First-principles data

RhPt2Cu (space group Pmmm) | r2SCAN | enthalpy of formation -0.08 eV atom⁻¹
silicon carbide (SiC) (space group Imm2), at 4 GPa | GFN1-xTB (tight binding) | volume 11.9 Å³/atom; vs observed: SiC (R3m) at ambient pressure: volume = 10.35 Å³/atom (diffraction)
MgCdTe2 (space group R3m), -1% [0001] uniaxial strain | r2SCAN | volume 34.3 Å³/atom
MgSn5 (space group Cmmm) | PET-OMat-S (machine-learned potential) | shear modulus (VRH average) 7.30 GPa | VRH Young's modulus 20.71 GPa | Poisson's ratio (Voigt–Reuss–Hill average) 0.419 | longitudinal sound velocity v_l (polycrystalline) 2.856 km s⁻¹ | polycrystalline shear wave velocity 1.068 km s⁻¹ | elastic Debye temperature θ_D 120.7 K
CrFe2GaC (space group P4/mmm) | PBEsol+DMFT | max. long-lived d moment (PM state) 1.289 μ_B | instantaneous d-shell moment (maximum over sites) 2.349 μ_B | quasiparticle mass enhancement 1/Z 3.031
HgZn4Te5 (space group I-4m2) | HSE06 | theoretical E_g^dir 1.532 eV
AlInGa2As3Sb (space group Amm2), biaxially strained by +1.5% in the (001) plane | r2SCAN+SOC | ΔE vs. the undeformed cell 3.435 meV atom⁻¹ | avg. in-plane stress (+ = tension) 1.402 GPa
2H-niobium diselenide | GFN1-xTB (tight binding) | volume 17.8 Å³/atom; vs observed: volume = 21.44 Å³/atom (diffraction)
W3Ta8Mo (space group Immm), at 4 GPa | PBEsol | volume 16.6 Å³/atom
MgHgTe2 (space group Pmn21), at 1 GPa | r2SCAN | frequency of the lowest Γ-point optical mode (negative values denote imaginary frequencies) 18.59 1/cm
BaAs3 (space group C2/m), biaxially strained by +1.6% in the (001) plane | r2SCAN | length of lattice vector a 10.39 Å | b 7.964 Å | lattice parameter c 6.043 Å | crystallographic density D_x 5.258 g/cm^3 | mean nearest-neighbour (NN) spacing 2.671 Å | min. Ba–1NN distance 3.302 Å; vs observed: BaAs3 (C2/m): a = 10.162 Å (quoted crystal data, on the paper's own axes)
Ba2LaFeO6 (space group Fm-3m) | PBEsol (remark: not the ground state) | volume 14.4 Å³/atom